Computed values

compound; symmetry; case; experiment; functional; remark; result
AgPtTaZn; No. 119; -; -; HSE; doubtful: it relaxed to a cell whose proportions differ from the given one's by over 8%; "c13 186.2 GPa; c33 194.3 GPa; c44 84.38 GPa; Poisson's ratio νH in the Hill approximation 0.422; speed of sound (longitudinal, polycrystalline) 4.014 km s⁻¹; polycrystalline shear wave velocity 1.470 km s⁻¹"
Ag2Cu4La; No. 139; -; -; HSE; doubtful: it includes the strain energy of another functional's geometry; E_f -0.1 eV atom⁻¹
MgHgO2; Pmmn; -; -; SCAN; doubtful: it includes the strain energy of another functional's geometry; E_f -1.6 eV atom⁻¹
Ba2LaO6Ta; No. 12; -; -; r²SCAN; without LO-TO splitting; highest optical phonon frequency at Γ 784 cm^-1
FeAl; Imma; at 2 GPa; -; r²SCAN; -; net magnetization 1.1 μB per atom
ordered Sc0.2In0.6Ga0.2N; No. 160; (0001) plane strained biaxially by -0.75%; -; PET-MAD-S 1.6+D3(BJ) (machine-learned potential); without LO-TO splitting; highest optical phonon frequency at Γ 691 cm^-1
ZnAsS3; C2/m; +1.5% biaxial strain in the (001) plane; -; PBEsol+D3(BJ); -; average volume per atom 20 A^3/atom
PdPtNi2GeSi; P4mm; -1.6% uniaxial strain along [110]; -; MACE-MPA-0 (machine-learned potential); -; average volume per atom 13 A^3/atom
rhombohedral perovskite CuLaO3; -; (10-10) plane strained biaxially by -0.5%; unstrained CuLaO3 (R-3c): volume = 11.54 Å³/atom (diffraction); r²SCAN; -; average volume per atom 11 A^3/atom
CaGa6Pd; No. 123; -; -; MACE-MPA-0 (machine-learned potential); -; E_f -0.4 eV atom⁻¹
WZ gallium arsenide; -; (11-20) plane strained biaxially by -1.5%; -; GGA-PBEsol; -; "strain energy per atom 5.129 meV/atom; mean biaxial stress (tension positive) -2.332 GPa"
ordered Cd0.125Zn0.875S; No. 156; -; -; GGA-PBEsol; without LO-TO splitting; highest optical phonon frequency at Γ 346 cm^-1